Computed values

PET-OMat-S (machine-learned potential) run on Zr4MoCo (I422) (remark: without LO-TO splitting) finished: top zone-centre optical mode = 204 cm^-1
HSE06 hybrid DFT run on RbAu2PSe4 (I222), (001)-plane biaxial strain: +2.25%, cell clamped out of plane finished: average electron effective mass = 0.37 m₀
DFT-LDA run on ordered W2.5Mo0.5Ni (P-4m2) finished: theoretical bandgap = 0.0 eV
PBEsol0 run on Mn3Al3SiGe2 (Amm2) finished: theoretical bandgap = 2.7 eV
HSE06+D3(BJ) run on C10H24P2O4 (C2/m), -1% uniaxial strain along [001] finished: theoretical minimum vertical band gap = 5.088 eV
BLYP run on MnTiF6 (manganese titanium fluoride) (R-3) (remark: doubtful: it includes the strain energy of another functional's geometry) finished: E_form = -3.2 eV per atom
r2SCAN meta-GGA run on Pd-Co-Pt-Ni compound Pd2Co3Pt2Ni (I-4m2), (100) in-plane biaxial strain of +0.75% finished: net magnetization = 1.1 Bohr magnetons per atom
HSEsol run on MgZnSiAl2 (I4mm) finished: theoretical bandgap = 0.0 eV
MACE-MPA-0 (machine-learned potential) run on LaCuSbS (R-3m) finished: V/N = 25 A^3/atom
r2SCAN meta-GGA run on Mn2SnSe4 (manganese tin selenide) (I-42m) finished: S-wave velocity of the polycrystalline material = 1.703 km s⁻¹, elastic Debye temperature θ_D = 187.3 K
r2SCAN meta-GGA run on CuMn2InTe4 (copper manganese indium telluride) (I-42m) finished: net magnetization = 0.0 Bohr magnetons per atom
GAM run on Zr2C (zirconium carbide) (Pnma) finished: E_form = -0.2 eV per atom
DFT (PBEsol) run on Co-Pt-Ni compound CoPtNi6 (P-6m2) finished: bulk modulus K = 236 GPa
EAM (force field) run on Ta-Mo compound TaMo (Fd-3m), at the lattice parameters of WMo finished: aggregate compressional wave velocity V_P = 5.338 km s⁻¹, S-wave velocity of the polycrystalline material = 2.668 km s⁻¹, elastic Debye temperature θ_D = 354.6 K
r2SCAN meta-GGA run on Ge6SnSe8 (R-3) finished: theoretical bandgap = 0.6 eV
DFT (PBEsol) run on Rh4CuAl5 (P4/mmm), -1.2% biaxial strain in the (001) plane finished: elastic strain energy = 3.961 meV atom⁻¹, mean biaxial stress (tension positive) = -3.994 GPa
SevenNet-0 (machine-learned potential) run on RuCoO3 (R-3) finished: V/N = 11 A^3/atom
MACE-MPA-0 (machine-learned potential) run on Sr4CaO5 (I4/m) finished: lowest zone-center optical phonon frequency (negative if imaginary) = 104.0 cm^-1
DFT (PBEsol) run on Zr4C2PSe (P-6m2) finished: electronic density of states near the Fermi level (within about 0.2 eV) = 0.376 states/eV per atom, G_VRH = 119.7 GPa, Young's modulus E in the Hill approximation = 292.4 GPa, elastic stiffness constant C11 = 301.1 GPa, elastic stiffness constant C12 = 93.41 GPa, elastic stiffness constant C13 = 114.3 GPa
DFT (PBEsol) run on CoNi4 (I4/m) finished: net magnetization = 0.8 Bohr magnetons per atom
r2SCAN meta-GGA run on In2S3 (indium sulfide) (Cc), uniaxial [010] strain of -1.5% finished: theoretical minimum vertical band gap = 2.126 eV; vs measured: unstrained In2S3 (β, tetragonal, spinel type, I41/amd): smallest direct gap = 2.03 eV
MS-PBEl run on SiO2 (P21) finished: V/N = 16 A^3/atom; vs measured: SiO2 (P3221): volume = 12.57 Å³/atom (diffraction)
HSE03 run on Sc2In3YN6 (scandium indium yttrium nitride) (P3m1) finished: V/N = 12 A^3/atom
AM05 run on Fe-Pt-Zn compound FePt2Zn (Pmmm), all spins aligned parallel finished: net magnetization = 0.9 Bohr magnetons per atom
r2SCAN meta-GGA run on Ti-Co-Ir-Bi compound Ti4Co3IrBi4 (P-43m) finished: hole effective mass m_h* harmonically averaged over directions = 0.568 m₀, optical transition energy (median) = 2.731 eV
r2SCAN+rVV10 run on Re2Sn2S7Se (P3m1) finished: electronic density of states near the Fermi level (within about 0.4 eV) = 0.279 states/eV per atom, spin polarization near the Fermi level = -3.86 %, G_VRH = 24.00 GPa, Young's modulus E in the Hill approximation = 57.81 GPa, elastic stiffness constant C11 = 120.6 GPa, elastic stiffness constant C12 = 20.85 GPa
r2SCAN meta-GGA run on Ti-Au-Ag compound TiAuAg (I4mm) finished: V/N = 17 A^3/atom
r2SCAN meta-GGA run on Ir-Cu compound IrCu6 (R-3m) finished: V/N = 12 A^3/atom
r2SCAN+rVV10 run on HNiO2 (Pmn21) finished: crystallographic density D_x = 4.741 g/cm^3, mean NN distance = 1.428 Å, cell parameter a = 2.773 Å, b = 5.713 Å, lattice constant c = 4.055 Å, mean distance between the O site and its first-shell neighbors = 1.765 Å; vs measured: HNiO2 (β): density = 4.62 g/cm³ (powder, X-ray diffraction)
DFT (PBEsol) run on Co-Ni-Pt-Cu compound Co4NiPt4Cu (Cm), external pressure of 3 GPa finished: longest Ni bond length in the first coordination shell = 2.762 Å, ΔV/V_0 = -1.206 %
optB88-vdW run on Re-Co compound ReCo3 (P63/mmc) finished: spin polarization near the Fermi level = -2.22 %, maximum local spin moment = 0.138 Bohr magnetons
PBEsol+D3(BJ) run on CH4N2Te (Pnma) finished: average electron effective mass = 1.22 m₀